Calculated properties

formula	space group	case	theory	remark	result	experimental value
Ta5C2N3	R-3m	-	PBE	-	formation energy per atom -0.80 eV per atom	-
YPaO4	I41/amd	-	r2SCAN	-	electron effective mass m* 2.10 m₀	-
MoSnSi	P3212	-3% (0001) biaxial strain, out-of-plane dimension fixed	PBE+D2	-	calculated band-gap energy 0.19 eV	-
cubic RbCdF3	-	strained +2.25% in shear between [001] and [110]	PBEsol	doubtful	hole effective mass m_h* harmonically averaged over directions 0.998 m₀	-
Cd5ZnS6	R3	-3% (0001) biaxial strain, out-of-plane dimension fixed	PBEsol	-	avg. NN distance r_NN 2.392 angstrom; minimum first-shell coordination distance d_min of Zn 2.291 angstrom; longest Zn bond length in the first coordination shell 2.299 angstrom	-
1T-HfSe2	P-3m1	-1.5% biaxial strain in the (0001) plane	optB86b-vdW	doubtful: the gap is so narrow that the bands may be crossed or inverted	calculated direct gap E_g,dir 1.226 eV	unstrained HfSe2 (1T, P-3m1): smallest direct gap = 2.02 eV (reflectivity)
Sn3N4	P31c	-	mBJ	-	electron effective mass m* 0.19 m₀	-
ScAlN2O8	C2	-	SevenNet-l3i5 (machine-learned potential)	-	bulk modulus K 27 GPa	-
TaFe2	Fd-3m	-	PBE	-	calculated band-gap energy 0.00 eV	TaFe2 (P63/mmc): band gap = 0 eV (metallic, no gap)
Fe3Co2Ni	Cmmm	-	LDA	-	calculated band-gap energy 0.00 eV	-
LiMnNbO4	P4322	-	r2SCAN	-	largest on-site spin moment 4.450 μB	-
MgHg3Sn2Se8	C2	-	PET-OMAD-S+D3(BJ) (machine-learned potential)	-	Hill-averaged shear modulus G_H 17.09 GPa; Young's modulus (Voigt–Reuss–Hill average) 44.51 GPa; Poisson's ratio ν_H in the Hill approximation 0.302; longitudinal wave speed c_L in a polycrystal 2.973 km s⁻¹; polycrystalline transverse sound velocity 1.582 km s⁻¹; θ_D from the mean sound velocity 177.7 K	-
YAlN2	R3m	-	PBEsol	-	electron effective mass m* 0.24 m₀	-
Ga2YB3As6	P3m1	-	rev-vdW-DF2	-	formation energy per atom 0.08 eV per atom	-
NbO2	-	2D sheet, uniaxial Δa/a_0 = +1.6% at fixed transverse dimensions, with a the shortest lattice vector	r2SCAN	-	calculated band-gap energy 0.00 eV	-
La2NiSiO6	P4/mmm	-	MACE-MPA-0 (machine-learned potential)	not the ground state	bulk modulus K 188 GPa	-
NaCl-type CsCl	-	-	GW (G0W0@PBE)	-	calculated band-gap energy 7.57 eV	CsCl (Pm-3m): band gap = 8.4 eV (approximate, exciton absorption not clearly separated, optical absorption)
Mo4S7Se	Cm	+1% [010] uniaxial strain	HSE06@PBE	-	calculated direct gap E_g,dir 1.897 eV	-
cubic SrTiO3	Pm-3m	+1.2% uniaxial strain along [110]	PBEsol	-	hole effective mass m_h* harmonically averaged over directions 1.120 m₀; strain-induced change in total energy 1.410 meV/atom; tension-positive uniaxial stress 3.377 GPa	-
SiGe	P63/mmc	-	GFN1-xTB (tight binding)	-	bulk modulus K 104 GPa	-
L12-ordered CuAu3	-	-	r2SCAN	-	softest optical mode frequency at q = 0 (negative if unstable) 80.40 cm^-1	-
AgTlI2	P4/mmm	-	HSE06@PBE	-	calculated direct gap E_g,dir 2.196 eV	-
YSc2In3N6	C2/m	-0.8% [010] uniaxial strain	PET-OMAD-S (machine-learned potential)	-	strain-induced change in total energy 0.619 meV/atom; tension-positive uniaxial stress -2.111 GPa	-
TiYAl2O6	P4/mmm	at 20 GPa	PBE	-	average DOS within approximately ±0.2 eV of the Fermi level 0.232 states/eV per atom; spin polarization near the Fermi level 99.44 %; largest on-site spin moment 0.970 μB	-